DFT results

* Sr3PbSe4 in P4/mmm, No. 123, +1% biaxial strain in the (001) plane: r²SCAN cell parameter a 4.462 Å, c lattice constant 12.49 Å, mass density 5.250 g cm⁻³, ⟨d_NN⟩ 3.113 Å, distance from strontium to the closest atom in its first coordination shell 3.097 Å, maximum distance from Sr to its first-shell neighbors 3.155 Å
* BiAlO3 in P4mm, No. 99: evGW@r²SCAN theoretical band gap 3.10 eV
* ScAuAg in I4mm, No. 107: GGA-PBEsol DOS within ~0.2 eV of E_F 0.366 states/eV per atom, mean Fermi velocity ⟨v_F⟩ 5.433 10⁵ m/s, polycrystalline shear modulus in the Voigt-Reuss-Hill approximation 48.35 GPa, Hill-averaged Young's modulus 128.1 GPa, C11 147.8 GPa, C12 118.1 GPa
* pyrite platinum pernitride: r²SCAN cell parameter a 4.820 Å, mass density 13.23 g cm⁻³, ⟨d_NN⟩ 1.639 Å [lab value: a = 4.804 Å (synchrotron X-ray diffraction)]
* YRhIn2 in Cmcm, No. 63, +0.8% biaxial strain in the (100) plane: HSE (remark: without LO-TO splitting) maximum zone-center phonon frequency (no LO-TO splitting) 177 cm⁻¹
* ordered HfS0.5Se0.5Te in Pm, No. 6: rVV10 (remark: without LO-TO splitting) maximum zone-center phonon frequency (no LO-TO splitting) 262 cm⁻¹
* In3AlSbP3 in Pm: GGA-PBEsol theoretical band gap 0.00 eV
* In3GaAl2N6 in P3m1, No. 156: r²SCAN (remark: without LO-TO splitting) maximum zone-center phonon frequency (no LO-TO splitting) 805 cm⁻¹
* SbI3Br2Cl6 in P-1, at 3 GPa: rVV10 mean atomic volume 27.8 Å³ per atom
* MoAl2 in Cmmm, No. 65: GGA-PBEsol mean atomic volume 14.9 Å³ per atom
* dipotassium sodium hexafluoroaluminate in Fm-3m, No. 225: HSE06@PBE theoretical direct band gap 9.519 eV
* SrPd2Pt2Ag in Imm2, No. 44: SevenNet-0 (machine-learned potential) minimum optical phonon frequency ω_min at the Γ point (imaginary modes negative) 51.30 cm⁻¹
* full-Heusler Co2FeAl, -3% biaxial strain in the (001) plane, other dimensions held: r²SCAN theoretical band gap 0.00 eV
* Ga2AsTe in R-3m, No. 166: OFR2 formation energy -0.15 eV atom⁻¹
* monoclinic zirconia, at 5 GPa: GGA-PBEsol mean atomic volume 11.3 Å³ per atom [lab value: ZrO2 (P21/c) at ambient pressure: volume 11.88 Å³/atom (diffraction)]
* PdAlO2 in R-3m, No. 166: r²SCAN DOS within ~0.4 eV of E_F 0.139 states/eV per atom, highest Γ-point phonon frequency of the simulation cell 771.0 cm⁻¹
* Ti6GaAs2 in P-62m, No. 189: r²SCAN (remark: doubtful) room-temperature resistivity 37.6 μΩ·cm
* CdSnSe2 in P4/mmm, No. 123: SevenNet-l3i5 (machine-learned potential) (remark: without LO-TO splitting) maximum zone-center phonon frequency (no LO-TO splitting) 121 cm⁻¹
* Mo2NbRu2Cu in P4mm, No. 99: r²SCAN mean atomic volume 14.7 Å³ per atom
* TaZr3C2N2 in P-6m2, No. 187, on the lattice of TaNb3C2N2: r²SCAN ⟨d_NN⟩ 2.207 Å, average distance from the Zr site to its 6 nearest neighbors 2.235 Å
* LaAuTe2 in Pnnm, No. 58: HSE theoretical direct band gap 2.176 eV
* ordered Ge0.25Si0.75 in R3m, No. 160, +0.8% biaxial strain in the (0001) plane: GFN1-xTB (tight binding) strain energy per atom 1.499 meV per atom, ⟨σ_∥⟩ (tension positive) 1.322 GPa
* Sr2Cd4AlInSi2 in C2: HSE12 DOS within ~0.2 eV of E_F 0.179 states/eV per atom
* Cu2TiSnO6 in Pmm2, No. 25: HSEsol (remark: not the ground state) max. atomic spin moment m_s 0.762 μ_B
* Al3B3As4Sb2 in P3m1, +1.5% biaxial strain in the (0001) plane, other dimensions held: r²SCAN minimum optical phonon frequency ω_min at the Γ point (imaginary modes negative) 44.70 cm⁻¹
* Al2SnTe in I-42d, No. 122: HSE (remark: doubtful) average electron effective mass 0.18 m0
* Cd2Y in Fd-3m, No. 227: DFT-LDA (remark: without LO-TO splitting) maximum zone-center phonon frequency (no LO-TO splitting) 209 cm⁻¹
* silver zinc phosphate in I-4, No. 82: GGA-PBEsol formation energy -1.64 eV atom⁻¹
* ordered GeSe0.8Te0.2 in Immm, No. 71: SCAN+rVV10 (remark: doubtful: it includes the strain energy of another functional's geometry) formation energy -0.14 eV atom⁻¹
* VCu2Zn in P4/mmm, No. 123: SCAN+rVV10 formation energy -0.01 eV atom⁻¹
* MgIr4Zn2Ga in P4/mmm, No. 123: r²SCAN formation energy -0.34 eV atom⁻¹
* ordered Ga0.5Al0.5N in R3m, No. 160, +1.2% biaxial strain in the (0001) plane: CHGNet 0.3.0 (machine-learned potential) strain energy per atom 3.193 meV per atom, ⟨σ_∥⟩ (tension positive) 3.640 GPa